First-principles data

r²SCAN gives L10 NiFe (No. 123) a net magnetic moment μ of 1.8 μB per atom. Experimentally, NiFe (alloy, Fm-3m) has a saturation moment per atom of 1.64 μB (magnetic induction). r²SCAN predicts that LaCu2InO4 (No. 12) ((001)-plane biaxial strain: +2%) has a softest optical mode frequency at q = 0 (negative if unstable) of 70.69 cm⁻¹.